Simulation summary

PBEsol run on Ag2Li4BiSb in P4/nmm, 2 + 2 superlattice (remark: doubtful: the cells may differ in a second way, such as a distortion that only some of them made, so their differences needn't come from the stated change) finished: density = 6.717 g/cm³, mean distance to the nearest neighbour = 2.866 Å, lattice constant a = 4.323 Å, lattice constant c = 15.19 Å, mean distance from Sb to its 8 nearest neighbours = 2.843 Å, mean distance from Bi to its 8 nearest neighbours = 2.912 Å
PBE run on Cu₂Li₄GeSb in P-4m2, 1:1 superlattice finished: density = 4.982 g/cm³, mean distance to the nearest neighbour = 2.626 Å, lattice constant a = 4.323 Å, lattice constant c = 6.230 Å, mean distance from Ge to its 8 nearest neighbours = 2.589 Å, mean distance from Sb to its 8 nearest neighbours = 2.744 Å
PBEsol run on Sn₂SiGeC₄ in P-4m2, 1:1 superlattice finished: density = 6.009 g/cm³, mean distance to the nearest neighbour = 2.013 Å, lattice constant a = 3.344 Å, lattice constant c = 9.541 Å, mean distance from Si to its 4 nearest neighbours = 1.939 Å, mean distance from Ge to its 4 nearest neighbours = 1.999 Å
PBEsol run on half-Heusler SnPdHf in F-43m finished: density = 10.84 g/cm³, mean distance to the nearest neighbour = 2.718 Å, lattice constant a = 6.277 Å, mean distance from Hf to its 4 nearest neighbours = 2.718 Å [expt.: a = 6.299 Å (diffraction)]
PBE run on Zn₄S₂TeSe in P-4m2, 1:1 superlattice finished: density = 4.761 g/cm³, mean distance to the nearest neighbour = 2.436 Å, lattice constant a = 4.042 Å, lattice constant c = 11.36 Å, mean distance from Se to its 4 nearest neighbours = 2.478 Å, mean distance from Te to its 4 nearest neighbours = 2.615 Å
rVV10 run on ZrWSSe3 in P3m1, 4 + 4 superlattice finished: density = 6.588 g/cm³, mean distance to the nearest neighbour = 2.610 Å, lattice constant a = 3.501 Å, lattice constant c = 51.67 Å, mean distance from Zr to its 6 nearest neighbours = 2.660 Å, mean distance from W to its 6 nearest neighbours = 2.583 Å
r2SCAN+D3(BJ) run on TiSeS in P-3m1, 2:2 superlattice finished: density = 4.323 g/cm³, mean distance to the nearest neighbour = 2.482 Å, lattice constant a = 3.464 Å, lattice constant c = 11.75 Å, mean distance from Se to its 3 nearest neighbours = 2.531 Å, mean distance from S to its 3 nearest neighbours = 2.432 Å
PBEsol run on MoWB₈ (molybdenum tungsten boride) in Pmmn, 2:2 superlattice finished: density = 7.226 g/cm³, mean distance to the nearest neighbour = 1.864 Å, lattice constant a = 4.949 Å, lattice constant b = 5.765 Å, lattice constant c = 5.901 Å, mean distance from W to its 12 nearest neighbours = 2.273 Å
PBEsol run on Al₄SbAsBi₂ in P-4m2, 3:3 superlattice finished: density = 5.204 g/cm³, mean distance to the nearest neighbour = 2.630 Å, lattice constant a = 4.348 Å, lattice constant c = 36.59 Å, mean distance from Sb to its 4 nearest neighbours = 2.668 Å, mean distance from As to its 4 nearest neighbours = 2.539 Å
PBE run on B2 AgLi finished: density = 5.940 g/cm³, mean distance to the nearest neighbour = 2.752 Å, lattice constant a = 3.178 Å, mean distance from Ag to its 8 nearest neighbours = 2.752 Å [expt.: density = 5.99 g/cm³ (CsCl type), a = 3.168 Å (CsCl type)]
PBEsol run on Hf2Ti2CN in I-4m2, 1 + 1 superlattice finished: density = 9.264 g/cm³, mean distance to the nearest neighbour = 2.150 Å, lattice constant a = 4.340 Å, lattice constant c = 9.114 Å, mean distance from Ti to its 3 nearest neighbours = 2.159 Å, mean distance from Hf to its 3 nearest neighbours = 2.174 Å
PBEsol run on AlBP₂ in P3m1 finished: density = 2.623 g/cm³, mean distance to the nearest neighbour = 2.080 Å, lattice constant a = 3.488 Å, lattice constant c = 5.992 Å, mean distance from Al to its 4 nearest neighbours = 2.290 Å